First-principles data

| compound | space group | system | lab value | functional | calculated electronic band gap [eV] |
|---|---|---|---|---|---|
| Be2Ta | P6/mmm | - | - | HISS | 0.00 |
| Ti3Au2NiGaAl2 | Amm2 | on the lattice of Ti3Rh2NiGaAl2 | - | HSE12s | 0.00 |
| InGaAsBi | P3m1 | - | - | HSE12s | 0.00 |
| KInTe2 | I-4m2 | - | - | evGW0@r2SCAN | 1.80 |
| VMoO5 | P4/n | - | optical gap = 0.9 eV (direct allowed extrapolation, lower of two edges, photoacoustic spectroscopy) | PBEsol+DMFT | 0.76 |
| ordered Sn0.25Si0.75 | R-3m | +3% biaxial strain in the (0001) plane | - | HSE12s | 0.52 |
| RhIn2 | Cmc21 | -3% uniaxial strain along [001] | - | r2SCAN | 0.00 |
| BiInF4 | C2/c | - | - | HSE03+SOC | 2.16 |
| Rb2PdCuF6 | Fm-3m | on the lattice of Rb2PdAgF6 | - | PBEsol+DMFT | 4.24 |
| Cd2ZnSe3 | Cc | - | Cd2ZnSe3 (alloy, P63mc): band gap = 1.99 eV (295 K, photoluminescence) | DD-RSH-CAM | 2.19 |
| cristobalite-type BAsO4 | - | -2.4% biaxial strain in the (110) plane | - | rSCAN | 5.34 |
| AuAlS2 | P42/m | - | - | PBEsol+D3(BJ) | 2.46 |